Computed values

Calculations on Pb2RuI6 (P21/c, #14) with hybrid DFT (HSE06) yield a theoretical minimum vertical gap between the valence and conduction bands of 2.21 eV.

Calculations on elpasolite Rb2NaLuF6 with hybrid DFT (HSE06) yield a theoretical minimum vertical gap between the valence and conduction bands of 8.50 eV, a volumetric mass density of 4.61 g/cm3 and a formation energy ΔE_cp relative to the most competing phases of -18 meV per atom.

Calculations on Be2BCN (R3m) with hybrid DFT (HSE06) yield a theoretical minimum vertical gap between the valence and conduction bands of 3.58 eV and a volumetric mass density of 2.69 g/cm3.

With hybrid DFT (HSE06), we obtain for cubic SrF2 (Fm-3m) a theoretical minimum vertical gap between the valence and conduction bands of 9.06 eV, a volumetric mass density of 4.25 g/cm3 and a formation energy ΔE_cp relative to the most competing phases of -933 meV per atom. Experiment gives it a density of 4.2 g/cm³.

With DFT (r2SCAN), we obtain for CsNaCdO2 (Pnma, #62) a theoretical minimum vertical gap between the valence and conduction bands of 2.00 eV.

Calculations on NaFe(PO4)(OH) (P-1, #2) with r2SCAN+U yield a theoretical minimum vertical gap between the valence and conduction bands of 2.84 eV.

With r2SCAN+D4, we obtain for GeS2Br6F6 (Pa-3, #205) a theoretical minimum vertical gap between the valence and conduction bands of 3.06 eV.

With hybrid DFT (HSE06), we obtain for Li3MgTaO5 (P-1, #2) a theoretical minimum vertical gap between the valence and conduction bands of 6.15 eV.

Calculations on BeB2 (F-43m) with DFT (r2SCAN) yield a theoretical minimum vertical gap between the valence and conduction bands of 1.30 eV.

With hybrid DFT (HSE06), we obtain for YF3 (P63/mmc, #194) a theoretical minimum vertical gap between the valence and conduction bands of 9.87 eV, a volumetric mass density of 5.22 g/cm3 and a formation energy ΔE_cp relative to the most competing phases of 78 meV per atom. In experiments on YF3 (orthorhombic YF3 type, Pnma), the density is 5.069 g/cm³ (X-ray density, X-ray diffraction).

With r2SCAN+D4, we obtain for As3PO2S4 (P-1, #2) a theoretical minimum vertical gap between the valence and conduction bands of 2.69 eV.

With hybrid DFT (HSE06), we obtain for CsPb2ScO6 (P-31m) a theoretical minimum vertical gap between the valence and conduction bands of 3.12 eV.

Calculations on LiCo2O3 (P-1) with r2SCAN+U yield a theoretical minimum vertical gap between the valence and conduction bands of 1.05 eV.

With hybrid DFT (HSE06), we obtain for RbLiTe (P4/nmm, #129) a theoretical minimum vertical gap between the valence and conduction bands of 3.20 eV.

With hybrid DFT (HSE06), we obtain for LaWN3 (C2/c, #15) a theoretical minimum vertical gap between the valence and conduction bands of 2.70 eV. Measurements on LaWN3 (R3c) find a smallest direct gap of 2.2 eV (powder).

With r2SCAN+rVV10, we obtain for TlAgCdTe2 (Pnma, #62) (no spin) a theoretical minimum vertical gap between the valence and conduction bands of 0.92 eV.